Computed values

compound & space group & case & theory & remark & result & expt. \\
\hline
Mo2AlInO8 & P-3m1 & - & PBEsol & doubtful & harmonic average of the effective mass of holes over crystal directions 2.662 m₀ & - \\
AlGa2PAs2 & I-4m2 & - & HSE06 & doubtful: it includes the strain energy of another functional's geometry & E_form -0.53 eV atom⁻¹ & - \\
CoMo2B2 & Immm & - & HSE06 & without LO-TO splitting & maximum zone-center phonon frequency (no LO-TO splitting) 644 1/cm & - \\
TiSi2C3 & P63mc & +3% uniaxial strain along [0001] & r2SCAN & - & lattice parameter a 3.131 Å; unit-cell parameter c 16.22 Å; volumetric mass density 3.377 g cm⁻³; average nearest-neighbor distance 1.927 Å; minimum distance from C to its nearest neighbors 1.907 Å; longest C bond length in the first coordination shell 2.144 Å & - \\
WHf3CN3 & Amm2 & - & HSE06 & - & atomic volume 11.4 Å³ per atom & - \\
AuMoFr2I6 & Fm-3m & - & HSE06 & - & calculated bandgap 0.83 eV & - \\
SnInAgTe2Se2 & P1 & - & HSE06 & - & largest normal-mode wavenumber at the simulation cell's Brillouin-zone center 225.7 1/cm; formation energy referenced to the I-4 phases of AgInSnTe4 and AgInSnSe4 5.937 meV/atom & - \\
Zn4CuPt & C2/m & - & PBEsol & - & bulk elastic modulus 144 GPa & - \\
ZnHfN2 & P3m1 & +1.5% uniaxial strain along [0001] & HSE06 & - & calculated bandgap 2.92 eV & - \\
RbAlCl6 & P1 & - & vdW-DF3-opt1 & doubtful & electron band mass 3.08 m₀ & - \\
vanadium monoselenide (VSe) & P63/mmc & +1% uniaxial strain along [0001] & MACE-MPA-0 (machine-learned potential) & not the ground state & atomic volume 18.0 Å³ per atom & unstrained VSe (P63/mmc): volume 16.59 Å³/atom (diffraction) \\
BiPd4Mn4Sb3 & P-43m & - & PBEsol & - & spin polarization near EF 50.56 %; polycrystalline shear modulus in the Voigt-Reuss-Hill approximation 22.83 GPa; VRH Young's modulus 63.93 GPa; elastic constant C11 125.1 GPa; elastic constant C12 97.05 GPa; elastic constant C44 31.68 GPa & - \\
YRh & P63/mmc & - & HSE03 & - & density of electronic states g(E) within roughly 0.2 eV on either side of the Fermi level 0.413 states/eV per atom; mean Fermi speed 4.324 10⁵ m/s & - \\
inverse spinel magnesium orthostannate & Imma & - & PBEsol+D3 & - & calculated bandgap 2.72 eV & - \\
TaAlPb2O6 & Fm-3m & - & SevenNet-0+D3(BJ) (machine-learned potential) & without LO-TO splitting & maximum zone-center phonon frequency (no LO-TO splitting) 837 1/cm & - \\
TiMgN2 & R-3m & - & revM06 & - & calculated bandgap 3.03 eV & - \\